1. GaInCo₂Ir₂Hf₂ in I-4, tetragonal: PET-OMat-S (machine-learned potential) volume 16.0 Å³ per atom
2. Al₄CdSbAs₃Se in Pm, monoclinic, (100) biaxial strain, ε = +1.5%: GGA-PBEsol volume 25.5 Å³ per atom
3. Sn₃AuBa in I4mm, tetragonal, (001) biaxial strain, ε = -2%: GGA-PBEsol volume 27.2 Å³ per atom; vs experimental value: unstrained Sn3AuBa (I4mm): volume = 27.75 Å³/atom (293 K, diffraction)
4. Pb3HgTe4 in P4/mmm: GGA-PBEsol volume 31.9 Å³ per atom
5. Al₄Co₅Fe in P4/mmm, tetragonal, external pressure of 15 GPa: r²SCAN volume 10.6 Å³ per atom
6. ZrHfSe2Te2 in P2/m: rev-vdW-DF2 volume 28.4 Å³ per atom
7. Se in R-3m, rhombohedral: DFT-LDA volume 21.4 Å³ per atom; vs experimental value: Se (P21/c): volume = 28.47 Å³/atom (173 K, diffraction)
8. Au₆PdHf in C2/m, monoclinic, C2/m atomic arrangement with 83% mixed pairs: GGA-PBEsol volume 17.0 Å³ per atom
9. Cd₂OTe in I-42d, tetragonal, (100) biaxial strain, ε = -0.75%: GGA-PBEsol volume 23.4 Å³ per atom
10. BaNa₄As₂ in R-3m, rhombohedral, (10-10) biaxial strain, ε = +2%: GGA-PBEsol volume 27.4 Å³ per atom
11. BeCd₂Pb₂Se₅ in Cm, monoclinic: HSE volume 28.8 Å³ per atom
12. Pt2AuSn4 in R-3m: r²SCAN volume 22.1 Å³ per atom
13. C₄H₁₂F₄O₂Se₂Sn₂ in P-1, triclinic, ε_[100] = -1.2%, uniaxial: r2SCAN+D3(BJ)-ATM volume 11.8 Å³ per atom
14. NbHf₃O₈ in Cmmm, orthorhombic: GGA-PBEsol volume 10.6 Å³ per atom
15. Ga₂Gd in P6/mmm, hexagonal, ε_[1-100] = +2%, uniaxial: r²SCAN volume 21.5 Å³ per atom; vs experimental value: unstrained Ga2Gd (P6/mmm): volume = 21.30 Å³/atom (diffraction)
16. Sc2Ir3PdSi4 in P-4m2: PBEsol+U volume 15.7 Å³ per atom
17. Pb4Zn4S7Se in P3m1: rev-vdW-DF2 volume 26.5 Å³ per atom
18. C₈H₉NSe in P-1, triclinic, external pressure of 1 GPa: r2SCAN+D3(BJ) volume 9.5 Å³ per atom
19. Lu3PBi2 in P-3m1, -0.75% biaxial strain in the (0001) plane: GGA-PBEsol volume 25.4 Å³ per atom
20. In5AlAs4Sb2 in P3m1: SG4 volume 29.2 Å³ per atom
21. AlMn₄ in I4/m, tetragonal: GGA-PBEsol volume 10.8 Å³ per atom
22. SnW₂Te₄Se₂ in P3m1, trigonal: rVV10 volume 27.4 Å³ per atom
23. Ge₂H₂Cl₄ in P2₁/c, monoclinic: r2SCAN+rVV10 volume 22.9 Å³ per atom
24. Mo₈Cu in I4/mmm, tetragonal, ε_[110] = +0.5%, uniaxial: GGA-PBEsol volume 15.0 Å³ per atom
25. Y₂La₈Sb₂SeS₃ in C2/m, monoclinic: r²SCAN volume 30.5 Å³ per atom
26. LaTi2FeN in P4/mmm, at 3 GPa: MACE-MPA-0 (machine-learned potential) volume 16.8 Å³ per atom
27. SrHg₄As₂ in R-3m, rhombohedral, ε_[11-20] = -0.8%, uniaxial: r²SCAN volume 25.5 Å³ per atom
28. InAg₂SeS₂ in Cc, monoclinic, (001) biaxial strain, ε = +1%: GGA-PBEsol volume 24.4 Å³ per atom
29. Ag₂W₂NbTa₃ in Pmm2, orthorhombic: HSE volume 17.3 Å³ per atom
30. TiS in P63/mmc: HSE volume 14.4 Å³ per atom; vs experimental value: volume = 15.18 Å³/atom (diffraction)
31. Li2MgCdN2 in R3m: r²SCAN volume 11.3 Å³ per atom
32. Cu₃V in P6₃/mmc, hexagonal: PET-OMat-S (machine-learned potential) (remark: not the ground state) volume 12.5 Å³ per atom